First-principles data

MgHg₂Se₂Te (Imm2) by DFT-PBEsol (remark: doubtful) → κ_l,avg (300 K) 0.979 W m-1 K-1, isotopically pure lattice thermal conductivity κ_pure at 300 K, averaged over x, y and z 0.982 W m-1 K-1
Cd2CoSn (P63/mmc) by MACE-MPA-0 (machine-learned potential) → bulk modulus B 80 GPa
MgB₂SiO₆ (R3̄) by PET-MAD-S 1.6 (machine-learned potential) → V/N 8.2 Å³/atom
Ni₆Au₃Zn₂Cu (C2/m) by mBEEF (remark: doubtful: it includes the strain energy of another functional's geometry) → ΔE_mix vs. P4/mmm Ni₂AuZn and P4/mmm Ni₂AuCu 1.177 meV per atom
LaY3Ag4Te8 (P1) by MACE-MPA-0+D3(BJ) (machine-learned potential) → formation enthalpy -0.92 eV per atom
zircon-type LuPO₄, under an applied pressure of 4 GPa by DFT-r2SCAN → V/N 11.2 Å³/atom [lab value: LuPO4 (I41/amd) at ambient pressure: volume = 11.44 Å³/atom (298 K, diffraction)]
Mg₂ZnCd₂O₅ (Imm2) by r2SCAN+D3(BJ)-ATM (remark: doubtful: it includes the strain energy of another functional's geometry) → ΔE_mix vs. Imm2 Mg₂Zn₃O₅ and Imm2 Mg₂Cd₃O₅ 0.909 meV per atom
GaAs (P4₂/mnm), (001) plane strained biaxially by +1.2% by DFT-HSE06 → V/N 24.7 Å³/atom [lab value: unstrained GaAs (F-43m): volume = 22.59 Å³/atom (diffraction)]
YZnSn2 (P4/nmm), +1% biaxial strain in the (001) plane by DFT-r2SCAN → wavenumber of the lowest-lying optical phonon at the Brillouin zone centre (negative if imaginary) 48.26 cm^-1
HfPtS₄ (P3̄m1), under biaxial strain of +2% in the (0001) plane, other dimensions fixed by TASK → computed direct gap E_g,dir 1.902 eV
B₆P₂AsSb₃ (P3m1) by DFT-HSE06 → CBM effective mass 0.37 m_e
Li₂NbBiO₆ (R3̄) by optPBE-vdW → V/N 11.6 Å³/atom
HfSi₄C₅ (Cm) by PET-OMat-S (machine-learned potential) → Voigt–Reuss–Hill shear modulus 57.37 GPa, Young's modulus (Voigt–Reuss–Hill average) 151.2 GPa, Poisson's ratio (Voigt–Reuss–Hill average) 0.318, longitudinal sound velocity v_l (polycrystalline) 6.561 km s⁻¹, isotropic aggregate V_S 3.390 km s⁻¹, Debye characteristic temperature from elastic data 498.1 K
VSTe (P3m1), on the lattice of SnSTe by HSE12s → maximum spin magnetic moment on a single atom 1.986 Bohr magnetons
Ba₃In₂Zn (P4/mmm) by DFT-r2SCAN (remark: doubtful: the k-mesh, or the interpolation on it, may be too coarse) → lattice parameter along the a axis 4.118 Å, unit-cell parameter c 13.13 Å
Mo₂PtRh (Pmm2) by DFT-HSE06 (remark: doubtful: it includes the strain energy of another functional's geometry) → formation enthalpy -0.31 eV per atom
GdAgGa₂Al (I4̄m2) by DFT-HSE06 → isotropic aggregate V_S 2.766 km s⁻¹, Debye characteristic temperature from elastic data 339.5 K
CdPbGeO₄ (Pmc2₁), (100) plane strained biaxially by +1.6% by DFT-PBEsol → density of states within about 0.4 eV of the Fermi energy 0.133 states/eV per atom, total energy per atom referenced to zero strain 2.101 meV per atom, mean in-plane stress σ_∥ (positive = tensile) 1.548 GPa
antiperovskite Sr₃SnO, +1.6% [001] uniaxial strain by PBEsol+D3 → V/N 26.2 Å³/atom
L12 ZrRh₃, (111) plane strained biaxially by +1.2% by DFT-PBEsol → V/N 15.1 Å³/atom [lab value: unstrained ZrRh3 (Pm-3m): volume = 14.68 Å³/atom (diffraction)]
Ba₃InO (Pm3̄m), (001) plane strained biaxially by +3% by BLYP → density of states within about 0.2 eV of the Fermi energy 0.923 states/eV per atom, total energy per atom referenced to zero strain 6.642 meV per atom, mean in-plane stress σ_∥ (positive = tensile) 0.991 GPa
Se₂I₂BrCl (P1) by r2SCAN+D3(BJ) → lattice parameter along the a axis 5.752 Å, b lattice parameter 5.938 Å, unit-cell parameter c 6.563 Å, crystallographic density D_x 3.938 g cm⁻³, mean nearest-neighbour distance 2.489 Å, mean Cl NN distance 2.204 Å
SiTeS (I212121) by DFT-HSE06 → computed band gap 1.96 eV
PtGaAgZn (P4mm) by DFT-HSE06 (remark: doubtful) → avg. Fermi velocity v_F 10.48 10⁵ m/s